DFT results

We ran HSE06 on BeZn2Se3 (P3m1) and found that its elastic constant C44 is 30.38 GPa, its Poisson's ratio (Hill average) is 0.282, its longitudinal speed of sound in a polycrystal is 4.771 km/s, its transverse speed of sound in a polycrystal is 2.629 km/s and its elastic Debye temperature is 315.6 K.
When VPd7 (I4/mmm) is calculated with SevenNet-l3i5 (machine-learned potential), the elastic constant C44 is 78.29 GPa, the Poisson's ratio (Hill average) is 0.354, the longitudinal speed of sound in a polycrystal is 4.594 km/s, the transverse speed of sound in a polycrystal is 2.186 km/s and the elastic Debye temperature is 295.7 K.
When Mg2AuSn (P4/mmm) is calculated with PET-OMat-S (machine-learned potential), the elastic constant C44 is 5.33 GPa, the Poisson's ratio (Hill average) is 0.409, the longitudinal speed of sound in a polycrystal is 3.044 km/s, the transverse speed of sound in a polycrystal is 1.193 km/s and the elastic Debye temperature is 145.7 K.
We ran PET-OMAD-S (machine-learned potential) on Sc2PBi (R3m) and found that its elastic constant C44 is 46.43 GPa, its Poisson's ratio (Hill average) is 0.313, its longitudinal speed of sound in a polycrystal is 4.416 km/s, its transverse speed of sound in a polycrystal is 2.302 km/s and its elastic Debye temperature is 274.6 K.
When ScNb2Rh9 (P4/mmm) is calculated with MACE-MPA-0 (machine-learned potential), the elastic constant C44 is 137.6 GPa and the Poisson's ratio (Hill average) is 0.280.
When AgCd2GaSe4 (I-42m) is calculated with MACE-MPA-0 (machine-learned potential), the elastic constant C44 is 19.69 GPa, the Poisson's ratio (Hill average) is 0.353, the longitudinal speed of sound in a polycrystal is 3.366 km/s, the transverse speed of sound in a polycrystal is 1.606 km/s and the elastic Debye temperature is 177.1 K.
We ran PET-OMat-S (machine-learned potential) on Sc4TiAs5 (I4/m) and found that its elastic constant C44 is 36.73 GPa, its Poisson's ratio (Hill average) is 0.255, its longitudinal speed of sound in a polycrystal is 5.653 km/s, its transverse speed of sound in a polycrystal is 3.244 km/s and its elastic Debye temperature is 395.7 K.
When LaPtAs (P-6m2) is calculated with PET-OMat-S (machine-learned potential), the elastic constant C44 is 34.85 GPa, the Poisson's ratio (Hill average) is 0.323, the longitudinal speed of sound in a polycrystal is 3.906 km/s, the transverse speed of sound in a polycrystal is 1.999 km/s and the elastic Debye temperature is 235.5 K.
When Mg2PbMnO6 (R3) is calculated with GGA-PBEsol, the elastic constant C44 is 79.19 GPa, the largest spin moment on one atom is 2.684 μB, the magnetocrystalline anisotropy (positive for an easy axis) is 0.000 meV/atom, the magnetocrystalline anisotropy per volume (positive for an easy axis) is 0.006 MJ/m³, the orbital moment of the most magnetic element is -0.027 μB and the Poisson's ratio (Hill average) is 0.288.
We ran SevenNet-l3i5 (machine-learned potential) on KRhTe2 (R3m) and found that its elastic constant C44 is 14.52 GPa, its Poisson's ratio (Hill average) is 0.327, its longitudinal speed of sound in a polycrystal is 3.272 km/s, its transverse speed of sound in a polycrystal is 1.660 km/s and its elastic Debye temperature is 180.5 K.
We ran PET-OMAD-S (machine-learned potential) on MgBeSi2P4 (I-4) and found that its elastic constant C44 is 56.43 GPa, its highest zone-centre vibration of the computed cell is 534.4 cm⁻¹, its Poisson's ratio (Hill average) is 0.279, its longitudinal speed of sound in a polycrystal is 7.731 km/s, its transverse speed of sound in a polycrystal is 4.277 km/s and its elastic Debye temperature is 535.7 K.
When Ta2PtAl3 (P6_3/mmc) is calculated with PET-OMat-S (machine-learned potential), the elastic constant C44 is 96.50 GPa, the Poisson's ratio (Hill average) is 0.258, the longitudinal speed of sound in a polycrystal is 5.207 km/s, the transverse speed of sound in a polycrystal is 2.973 km/s and the elastic Debye temperature is 393.8 K.
We ran GGA-PBEsol on antiperovskite Fe3PtN and found that its elastic constant C44 is 102.2 GPa, its largest spin moment on one atom is 2.454 μB, its Poisson's ratio (Hill average) is 0.298, its longitudinal speed of sound in a polycrystal is 5.868 km/s, its transverse speed of sound in a polycrystal is 3.147 km/s and its elastic Debye temperature is 470.7 K.
We ran SOGGA11 on ScPO3 (R3m) and found that its elastic constant C44 is 7.68 GPa, its Poisson's ratio (Hill average) is 0.384, its longitudinal speed of sound in a polycrystal is 5.963 km/s, its transverse speed of sound in a polycrystal is 2.584 km/s and its elastic Debye temperature is 348.5 K.
When ordered Rb0.5K0.5AgTe (P-3m1) is calculated with MACE-MPA-0 (machine-learned potential), the elastic constant C44 is 7.95 GPa, the Poisson's ratio (Hill average) is 0.259, the longitudinal speed of sound in a polycrystal is 2.790 km/s, the transverse speed of sound in a polycrystal is 1.591 km/s and the elastic Debye temperature is 161.3 K.
We ran PET-MAD-S 1.6 (machine-learned potential) on ordered Mg3In0.5Al0.5 (P4/mmm) and found that its elastic constant C44 is 28.59 GPa and its Poisson's ratio (Hill average) is 0.259.
When ordered Cd0.2Hg0.4Zn0.4Se (I-4m2) is calculated with PET-OMat-S (machine-learned potential), the elastic constant C44 is 26.14 GPa, the Poisson's ratio (Hill average) is 0.325, the longitudinal speed of sound in a polycrystal is 3.394 km/s, the transverse speed of sound in a polycrystal is 1.727 km/s and the elastic Debye temperature is 190.6 K.
We ran PET-MAD-S 1.6 (machine-learned potential) on Nb2RuSi2 (P4/mbm) and found that its elastic constant C44 is 102.7 GPa, its Poisson's ratio (Hill average) is 0.255, its longitudinal speed of sound in a polycrystal is 6.741 km/s, its transverse speed of sound in a polycrystal is 3.864 km/s and its elastic Debye temperature is 518.8 K.
When Co2Pt4AuCu (P4mm) is calculated with SevenNet-l3i5 (machine-learned potential), the elastic constant C44 is 68.00 GPa and the Poisson's ratio (Hill average) is 0.356.
We ran MACE-MPA-0 (machine-learned potential) on Rb2Hg2SnI4 (I4/mmm) and found that its elastic constant C44 is 2.28 GPa, its Poisson's ratio (Hill average) is 0.357, its longitudinal speed of sound in a polycrystal is 1.895 km/s, its transverse speed of sound in a polycrystal is 0.894 km/s and its elastic Debye temperature is 85.45 K.
When CdYCu (P-62m) is calculated with PET-MAD-S 1.6 (machine-learned potential), the elastic constant C44 is 50.68 GPa, the highest zone-centre vibration of the computed cell is 175.7 cm⁻¹, the Poisson's ratio (Hill average) is 0.306, the longitudinal speed of sound in a polycrystal is 3.902 km/s, the transverse speed of sound in a polycrystal is 2.064 km/s and the elastic Debye temperature is 250.2 K.
We ran PET-OMat-S (machine-learned potential) on Ti2PdCu2Zn2 (R-3m) and found that its elastic constant C44 is 34.38 GPa, its Poisson's ratio (Hill average) is 0.356, its longitudinal speed of sound in a polycrystal is 4.791 km/s, its transverse speed of sound in a polycrystal is 2.264 km/s and its elastic Debye temperature is 312.6 K.
We ran PET-OMAD-S (machine-learned potential) on wurtzite cadmium(II) telluride (P6_3mc) and found that its elastic constant C44 is 11.52 GPa, its Poisson's ratio (Hill average) is 0.354, its longitudinal speed of sound in a polycrystal is 3.153 km/s, its transverse speed of sound in a polycrystal is 1.498 km/s and its elastic Debye temperature is 154.4 K. As measured, CdTe (F-43m) has a Poisson's ratio of 0.4, a longitudinal speed of sound of 3.08 km/s and a Debye temperature of 161 K (calorimetric, low-temperature heat capacity). As measured, CdTe (zincblende, F-43m) has a transverse speed of sound of 1.7 km/s (300 K).
We ran MACE-MPA-0 (machine-learned potential) on AgCd2TlS4 (I-42m) and found that its elastic constant C44 is 20.11 GPa, its Poisson's ratio (Hill average) is 0.382, its longitudinal speed of sound in a polycrystal is 3.420 km/s, its transverse speed of sound in a polycrystal is 1.496 km/s and its elastic Debye temperature is 168.9 K.